Calculated properties

We ran HSE06 on monoclinic BiHgI3Zn2 (Pm, #6) and found that its theoretical band gap is 0.3 eV. We ran HSE06 on orthorhombic Au4CaPd6Y (Immm, #71) and found that its theoretical band gap is 0.0 eV. We ran r2SCAN+SOC on Ca4Pt (Pm-3m) and found that its theoretical band gap is 0.0 eV. We ran r2SCAN+D3(BJ) on monoclinic Cd3GaIn2P3Se3 (Cm, #8) (biaxially strained by -0.8% in the (010) plane) and found that its theoretical band gap is 1.0 eV. When MgZnO2 (P3m1) (+2% biaxial strain in the (0001) plane) is calculated with r2SCAN0, the theoretical band gap is 4.4 eV. In the lab, Mg0.5Zn0.5O (alloy) shows a band gap of 4.5 eV (film). When monoclinic CuNbO3 (C2/m, #12) (biaxially strained by +1.5% in the (100) plane) is calculated with DD-RSH-CAM, the theoretical band gap is 3.1 eV. When unstrained CuNbO3 (C2/m) is measured, the band gap is 2.0 eV. When Mg3VO4 (P2/c) (-3.6% biaxial strain in the (100) plane) is calculated with GW (G0W0 from r2SCAN), the theoretical band gap is 3.6 eV. We ran LDA on BaCu2GeS4 (P3121) (+0.8% biaxial strain in the (0001) plane) and found that its theoretical band gap is 0.9 eV. In the lab, unstrained BaCu2GeS4 (P3121) shows a band gap of 2.47 eV (powder). When tetragonal AgFeS2 (silver iron sulfide) (I-4, #82) is calculated with HISS, the theoretical band gap is 2.5 eV. In the lab, AgFeS2 (I-42d) shows a band gap of 0.88 eV (nanostructure, optical measurements on nanowire ensembles). We ran DD-r2SCANH on monoclinic Li4N6SiSnSr3 (Cm, #8) and found that its theoretical band gap is 3.7 eV. We ran GLLB-SC on defect chalcopyrite CdAl2Te4 (I-4) and found that its theoretical band gap is 2.9 eV. We ran HSE06 on tetragonal GaNi2Sc3 (P4/mmm, #123) and found that its theoretical band gap is 0.0 eV. We ran r²SCAN on VFeF6 (R-3) and found that its theoretical band gap is 0.3 eV. When trigonal O9Sc5Y (P31m, #157) is calculated with r2SCAN0, the theoretical band gap is 6.4 eV. We ran HSE06 on trigonal Al2C2Sr (P-3m1, #164) (+1% biaxial strain in (0001), no Poisson relaxation) and found that its theoretical band gap is 1.1 eV. When rhombohedral F3SSe2Y3 (R32, #155) is calculated with DD-RSH-CAM+SOC, the theoretical band gap is 2.8 eV.